| crystal | space group | case | method | result | experimental value |
|---|---|---|---|---|---|
| Al1 As1 In2 P2 | I$\bar{4}$m2 | - | r2SCAN meta-GGA | lattice constant a 4.113 Å; lattice constant c 17.48 Å; density 4.420 g/cm³; mean distance to the nearest neighbour 2.490 Å; shortest distance from In to its first shell of neighbours 2.556 Å; longest distance from In to its first shell of neighbours 2.604 Å | - |
| MgZn7O8 | P3m1 | -3% biaxial strain in the (0001) plane | r2SCAN meta-GGA | lattice constant a 6.283 Å; lattice constant c 5.352 Å; density 5.535 g/cm³; mean distance to the nearest neighbour 1.949 Å; shortest distance from O to its first shell of neighbours 1.937 Å; longest distance from O to its first shell of neighbours 1.960 Å | - |
| CrRh2Sn | I4/mmm | +1% uniaxial strain along [110] | r2SCAN meta-GGA | lattice constant a 4.128 Å; lattice constant c 7.136 Å; density 10.28 g/cm³; mean distance to the nearest neighbour 2.728 Å; shortest distance from Rh to its first shell of neighbours 2.728 Å; longest distance from Rh to its first shell of neighbours 2.933 Å | unstrained CrRh2Sn (tetragonally distorted Heusler, I4/mmm): a = 4.093, c = 7.291 Å |
| Ge1 Sn1 | P$\bar{3}$m1 | under biaxial strain of +0.8% in the (0001) plane | r2SCAN meta-GGA | lattice constant a 4.346 Å; lattice constant c 7.180 Å; density 5.409 g/cm³; mean distance to the nearest neighbour 2.635 Å; shortest distance from Sn to its first shell of neighbours 2.661 Å; longest distance from Sn to its first shell of neighbours 2.757 Å | - |
| Ag1 Cu2 Sn4 | R$\bar{3}$m | - | r2SCAN meta-GGA | lattice constant a 4.369 Å; lattice constant c 27.12 Å; density 7.886 g/cm³; mean distance to the nearest neighbour 2.711 Å | - |
| wurtz-stannite Cu$_2$CdSiS$_4$ | - | +1.5% [010] uniaxial strain | r2SCAN meta-GGA | lattice constant a 7.563 Å; lattice constant b 6.536 Å; lattice constant c 6.223 Å; density 4.273 g/cm³; mean distance to the nearest neighbour 2.233 Å; shortest distance from Cu to its first shell of neighbours 2.295 Å | Cu2CdSiS4 (Pmn21): a = 7.6, b = 6.48, c = 6.25 Å (diffraction, on the paper's own axes); unstrained Cu2CdSiS4 (orthorhombic, Pmn21): density = 4.27 g/cm³ (X-ray density) |
| chalcopyrite magnesium silicon arsenide | I$\bar{4}$2d | - | HSE06 hybrid DFT | lattice constant a 5.920 Å; lattice constant c 10.69 Å; density 3.585 g/cm³; mean distance to the nearest neighbour 2.424 Å; mean distance from Si to its 4 nearest neighbours 2.358 Å | a = 5.908, c = 10.6 Å |
| Al1 In1 N4 Sc2 | Pm | -2% [010] uniaxial strain | r2SCAN meta-GGA | lattice constant a 5.291 Å; lattice constant b 3.363 Å; lattice constant c 6.033 Å; density 4.452 g/cm³; mean distance to the nearest neighbour 1.996 Å; shortest distance from N to its first shell of neighbours 1.886 Å | - |
| Al1 N4 Sc3 | I4/mmm | at p = 2.5 GPa | r2SCAN meta-GGA | lattice constant a 4.423 Å; lattice constant c 8.715 Å; density 4.245 g/cm³; mean distance to the nearest neighbour 2.144 Å; shortest distance from N to its first shell of neighbours 2.075 Å; longest distance from N to its first shell of neighbours 2.282 Å | - |
| Cd4SSe2Te | P3m1 | - | r2SCAN meta-GGA | lattice constant a 4.368 Å; lattice constant c 14.27 Å; density 5.406 g/cm³; mean distance to the nearest neighbour 2.640 Å | - |
| In2AlNAs2 | I-4m2 | - | r2SCAN meta-GGA | lattice constant a 3.959 Å; lattice constant c 16.66 Å; density 5.348 g/cm³; mean distance to the nearest neighbour 2.344 Å | - |
| NaLi2BiBr6 | R3 | - | HSE06 hybrid DFT | lattice constant a 7.137 Å; lattice constant c 19.46 Å; density 4.207 g/cm³; mean distance to the nearest neighbour 2.729 Å | - |
| NiAuSn4 | P4/mmm | - | r2SCAN meta-GGA | lattice constant a 4.531 Å; lattice constant c 6.629 Å; density 8.915 g/cm³; mean distance to the nearest neighbour 2.763 Å; mean distance from Ni to its 8 nearest neighbours 2.741 Å | - |
| As2 Ga3 In3 P4 | P3m1 | - | r2SCAN meta-GGA | lattice constant a 4.050 Å; lattice constant c 20.12 Å; density 4.806 g/cm³; mean distance to the nearest neighbour 2.442 Å | - |
| TiCr2 | Fd-3m | - | r2SCAN meta-GGA | lattice constant a 6.823 Å; density 6.351 g/cm³; mean distance to the nearest neighbour 2.551 Å; mean distance from Cr to its 6 nearest neighbours 2.412 Å | a = 6.918 Å (α, C15, MgCu2 type, Cr-rich side of homogeneity range) |
| Cd2 Pb2 S3 Te1 | Pm | - | r2SCAN meta-GGA | lattice constant a 7.358 Å; lattice constant b 4.298 Å; lattice constant c 7.677 Å; density 5.907 g/cm³; mean distance to the nearest neighbour 2.625 Å; β of the conventional cell 91.90 ° | - |
| Sr2IrCd | Cm | - | DFT (PBEsol) | lattice constant a 7.942 Å; lattice constant b 4.584 Å; lattice constant c 7.975 Å; density 5.823 g/cm³; mean distance to the nearest neighbour 2.948 Å; β of the conventional cell 109.5 ° | - |
| Ir1 O4 Pd1 | Cmmm | under biaxial strain of +0.75% in the (001) plane | r2SCAN meta-GGA | lattice constant a 6.407 Å; lattice constant b 6.423 Å; lattice constant c 3.167 Å; density 9.240 g/cm³; mean distance to the nearest neighbour 1.957 Å; shortest distance from Pd to its first shell of neighbours 2.000 Å | - |
| Ge1 S5 Sr4 | I4 | at p = 2 GPa | HSE06 hybrid DFT | lattice constant a 9.283 Å; lattice constant c 5.922 Å; density 3.797 g/cm³; mean distance to the nearest neighbour 2.793 Å; shortest distance from S to its first shell of neighbours 2.363 Å; longest distance from S to its first shell of neighbours 3.013 Å | - |
| ReIr5 | Cmmm | +3% biaxial strain in the (001) plane | r2SCAN meta-GGA | lattice constant a 3.965 Å; lattice constant b 11.86 Å; lattice constant c 3.769 Å; density 21.49 g/cm³; mean distance to the nearest neighbour 2.693 Å; shortest distance from Ir to its first shell of neighbours 2.670 Å | - |
| α-boron suboxide | - | - | r2SCAN meta-GGA | lattice constant a 5.377 Å; lattice constant c 12.28 Å; density 2.620 g/cm³; mean distance to the nearest neighbour 1.577 Å; shortest distance from O to its first shell of neighbours 1.491 Å; longest distance from O to its first shell of neighbours 1.491 Å | a = 5.37, c = 12.31 Å (rhombohedral, hexagonal axes), density = 2.601 g/cm³ |
| CaYSeS | R3m | - | r2SCAN meta-GGA | lattice constant a 4.012 Å; lattice constant c 20.02 Å; density 4.282 g/cm³; mean distance to the nearest neighbour 2.823 Å; shortest distance from Se to its first shell of neighbours 2.887 Å; longest distance from Se to its first shell of neighbours 2.925 Å | - |
| Cd3SnSe4 | I-42m | - | r2SCAN meta-GGA | lattice constant a 6.299 Å; lattice constant c 12.51 Å; density 5.163 g/cm³; mean distance to the nearest neighbour 2.693 Å | - |
| Ca4 Mg1 Te5 | R$\bar{3}$m | - | r2SCAN meta-GGA | lattice constant a 4.447 Å; lattice constant c 54.63 Å; density 4.380 g/cm³; mean distance to the nearest neighbour 3.132 Å | - |